Simulation summary

- NiAs-type zirconium monotelluride, (10-10) face, film 6.4 angstroms in thickness: GGA-PBEsol density of states within about 0.2 eV of the Fermi level 0.391 states/eV per atom
- tetragonal ordered PbTe<sub>0.5</sub>S<sub>0.5</sub> (space group P4/mmm): GGA-PBEsol volume 29.9 Å³/atom
- RuTi (space group Pm-3m), (110) surface, 6.4 Å film: GGA-PBEsol work function 4.68 eV
- PdAuSn8 (space group C222): SevenNet-0 (machine-learned potential) formation energy -0.18 eV/atom
- SbTe2I (space group Pmma), (001) surface, 5.7 Å film: r²SCAN (remark: doubtful: it includes the strain energy of another functional's geometry) surface energy 0.23 J/m2
- rhombohedral ordered Hf<sub>0.25</sub>Zr<sub>0.5</sub>Ti<sub>0.25</sub>N (space group R3m), neutral zirconium-site vacancy (site 1 of 2), 32-atom supercell: GGA-PBE mean outward shift of the defect site's first shell of neighbours 0.071 Å, largest shift of a host atom 0.087 Å
- trigonal ordered Mg<sub>0.5</sub>Cd<sub>0.5</sub>S (space group P3m1), (11-20) face, film 4.1 angstroms in thickness: PET-OMAD-S (machine-learned potential) surface energy 0.43 J/m2
- orthorhombic Ge<sub>2</sub>Si<sub>5</sub> (space group Imm2), neutral copper interstitial, 28-atom supercell: GGA-PBEsol (remark: doubtful) net spin moment of the cell 0.019 μB, largest spin moment on one atom 0.003 μB
- orthorhombic ordered Ge<sub>0.5</sub>Si<sub>0.5</sub>O<sub>2</sub> (space group Cmmm): GGA-PBEsol lattice constant a 6.084 Å, lattice constant b 6.141 Å, lattice constant c 2.795 Å
- tetragonal cesium hydrogen fluoride (space group I4/mcm): LDA density 4.333 g/cm³, mean distance to the nearest neighbour 1.600 Å, lattice constant a 5.922 Å, lattice constant c 7.514 Å, mean distance from Cs to its 8 nearest neighbours 2.969 Å; vs measured: density = 3.86 g/cm³ (tetragonal, 298 K), a = 6.14, c = 7.84 Å (α, 313 K)
- bcc columbium, (110) face, film 11.5 angstroms in thickness: optB86b-vdW work function 4.72 eV; vs measured: work function = 4.63 eV ((110) face)
- monoclinic ordered Hf<sub>0.5</sub>Ti<sub>0.5</sub>N (space group C2/m): PET-OMAD-S (machine-learned potential) shear modulus (Hill average) 152.5 GPa, Young's modulus (Hill average) 382.9 GPa, Poisson's ratio (Hill average) 0.255
- tetragonal V<sub>3</sub>B<sub>2</sub> (space group P4/mbm), (100) face, film 11.5 angstroms in thickness: optB86b-vdW (remark: doubtful: it includes the strain energy of another functional's geometry) surface energy 4.31 J/m2
- hexagonal YSeH (space group P-6m2), neutral selenium-site vacancy, 24-atom supercell: GGA-PBEsol mean outward shift of the defect site's first shell of neighbours -0.042 Å, largest shift of a host atom 0.100 Å
- NaAu2 (space group I41/amd), neutral Au-on-Na antisite, under -0.5% of biaxial strain in the (001) plane, 24-atom cell: r²SCAN density of states within about 0.4 eV of the Fermi level 0.249 states/eV per atom
- Ge2SeTe (space group Pmc21), sheet, 1 layer: rev-vdW-DF2 calculated band gap 0.81 eV